ReLi2Cl6 (space group R-3, #148), two-dimensional structure, number of layers: 2
functional: HSE06@PBE
maximum atom-resolved spin moment: 2.203 μB

SnGe5 (space group Imm2)
functional: PET-OMAD-S (machine-learned potential)
mean atomic volume: 25 Å3/atom

TlScS2 (space group P6_3/mmc, #194)
functional: HSE06
calculated minimum direct band gap: 2.707 eV

dolomite-type SrB2SnO6
functional: r2SCAN+rVV10
calculated largest eigenvalue gap in the neighborhood of the Fermi level: 4.657 eV
calculated E_LUMO − E_HOMO: 4.657 eV

bismuth oxyselenide (space group I4/mmm, #139), arsenic on the selenium site (AsSe), 1 out of 5
functional: PBE
a-axis length: 3.920 Å
lattice parameter c: 12.53 Å
doped-site bond distance d_avg, averaged over the 20 nearest neighbours: 3.583 Å
ΔV_atom/V_atom: 0.667 %

TiCdCu2S4 (space group I-42m, #121), (100) slab, 13.6 Å thick layer
functional: HSE06+D3(BJ)
calculated minimum direct band gap: 1.521 eV

alpha-LiAlO2 (space group R-3m), F substituting for O, under -0.75% of biaxial strain in the (0001) plane ({111} on the underlying cubic axes), 1 in 14
functional: PBEsol+D3(BJ)
remark: doubtful: it includes the strain energy of another functional's geometry
energy of substitution: 3.9 eV

AgSe (space group F-43m, #216), (110) slab, 10.5 Å thick layer
functional: revPBE+D3(BJ)
average DOS within approximately ±0.2 eV of the Fermi level: 0.941 states/eV per atom

Ag4Br3Cl (space group Pm-3m, #221), neutral chlorine interstitial (Cl_i), 32-atom simulation cell, with respect to the elemental phases
functional: PBE
E_f: 0.5 eV

cesium cobalt trichloride (space group P6_3/mmc, #194)
functional: PBE
a-axis length: 7.394 Å
lattice parameter c: 5.939 Å
observed: a = 7.202, c = 6.032 Å (diffraction)

Cd2SeTe (space group P3m1), Bi substituting for Te, 1 in 9
functional: LDA
energy of substitution: 1.8 eV

Sc5InN6 (space group C2/m)
functional: PBEsol
minimum nearest-neighbour distance: 2.186 Å

Cu3Al2InO6 (space group C2/m)
functional: PBE+D3
remark: doubtful: it includes the strain energy of another functional's geometry
formation energy per atom: -1.7 eV per atom

L12 ScIn3 (space group Pm-3m), (111) surface, 5.1 Å film
functional: r2SCAN
remark: doubtful: it includes the strain energy of another functional's geometry
surface energy γ: 0.7 J/m^2

WTi (space group Pm-3m, #221), neutral tungsten vacancy (VW), 32-site supercell, μ_Ti at the Ti-rich limit
functional: MACE-MPA-0 (machine-learned potential)
E_f: 1.9 eV

NbTaLi2O6 (space group R3, #146), neutral niobium antisite on the tantalum site (NbTa), cell size N_atoms = 40
functional: PBEsol
mean outward displacement of first-shell atoms from the defect site: -0.002 Å
max. displacement of host atoms: 0.027 Å

AgMg14Sb (space group P-6m2, #187)
functional: LDA
remark: doubtful: the cell isn't fully relaxed
average DOS within approximately ±0.4 eV of the Fermi level: 0.375 states/eV per atom

cadmium chloride (space group R-3m, #166), two-dimensional structure, number of layers: 5
functional: PBE+D3(BJ)
electron effective mass m*: 0.38 m0

GeBiSb3Se7 (space group P3m1, #156)
functional: HSE06
remark: doubtful: the step to a band edge, which was taken from another method's bands, may not hold here
calculated largest eigenvalue gap in the neighborhood of the Fermi level: 0.498 eV
calculated E_LUMO − E_HOMO: 0.498 eV

baddeleyite-type hafnium oxide, fluorine on the oxygen site (FO) (4-fold site), 1 out of 16
functional: SevenNet-0 (machine-learned potential)
energy of substitution: 1.4 eV

Ti2SnSiO8 (space group I-4m2)
functional: mBJ
hole effective mass m_h* harmonically averaged over directions: 1.634 m0

Al2GaAsSb2 (space group Imm2, #44), (100) slab, 4.2 Å thick layer
functional: PBEsol
valence band maximum below the vacuum level: 5.2 eV

GaAl2As3 (space group I-4m2), neutral Ga interstitial, 30-atom cell, from the pure elements
functional: RPBE
remark: doubtful: it includes the strain energy of another functional's geometry
E_f: 3.3 eV

Al2PAs (space group P3m1, #156), (11-20) slab, 11.8 Å thick layer
functional: HSE06
valence band maximum below the vacuum level: 6.0 eV

GeSi3 (space group R-3m, #166), neutral silicon antisite on the germanium site (SiGe), 32-site supercell, μ_Si at the Si-rich limit
functional: PBEsol
E_f: 2.5 eV

GaIn2YN4 (space group Cm, #8), (010) slab, 8.9 Å thick layer
functional: r2SCAN
electron affinity (EA): 3.6 eV

alpha-cesium perrhenate (space group I4_1/amd, #141), (001) slab, 7.3 Å thick layer
functional: HSE06@PBE
calculated minimum direct band gap: 6.035 eV

Sn2Hf (space group P6_222, #180), (0001) slab, 5.1 Å thick layer
functional: PBEsol
E_vac − E_F: 3.9 eV

2H-indium arsenide, (11-20) slab, 4.4 Å thick layer
functional: PBE+D3(BJ)
calculated band gap: 1.8 eV
observed: InAs (wurtzite, P63mc): band gap = 0.48 eV (nanostructure, 10 K, polarized photocurrent spectroscopy)

GaInN2 (space group C2/m, #12)
functional: LDA
remark: doubtful: the gap is so narrow that the bands may be inverted
hole effective mass m_h* harmonically averaged over directions: 0.605 m0

SnSiO4 (space group I-4, #82), (100) slab, 13.1 Å thick layer
functional: LDA
electron affinity (EA): 6.2 eV

gallium(III) sulfide (space group R-3, #148), (11-20) slab, 12.4 Å thick layer
functional: RPBE+D3
remark: doubtful: it includes the strain energy of another functional's geometry
surface energy γ: 0.1 J/m^2